Computed values

Formula, Space group, System, lab value, Method, Remark, Result
TiAu3, P4/mmm, -, -, DFT (LDA), -, DOS near EF (about ±0.2 eV) 0.751 states/eV per atom; average Fermi velocity 4.661 10⁵ m/s
A15 V3Pt, -, +0.8% equibiaxial strain in (001), -, DFT-PBEsol, -, DOS near EF (about ±0.2 eV) 1.437 states/eV per atom; ΔE vs. the undeformed cell 2.576 meV per atom; mean in-plane stress σ∥ (positive = tensile) 3.691 GPa
CuYSe2, P3m1, -, -, HISS+SOC, -, calculated band gap 1.71 eV
Zr5VN6, P-3m1, -, -, DFT (LDA), not the ground state; doubtful, DOS near EF (about ±0.4 eV) 0.475 states/eV per atom
GdAsO4, I41/amd, +1.12% shear strain between [110] and [001], unstrained GdAsO4 (I41/amd): highest zone-centre phonon 887 cm⁻¹ (polarised Raman), PET-OMat-S (machine-learned potential), without LO-TO splitting, highest phonon wavenumber at q = 0 (without LO–TO splitting) 827 cm^-1
Pd4Ni, I4/mmm, uniaxially strained by -1% along [110], -, r2SCAN-L, -, total magnetic moment per atom 0.42 μ_B/atom
Al3Ga2P3Se3, Pmm2, -, -, SCAN+rVV10, -, electron effective mass 0.40 m_0
distrontium germanide, Fm-3m, -, -, DFT-HSE06, -, calculated smallest valence-to-conduction band gap at the same k-point 0.767 eV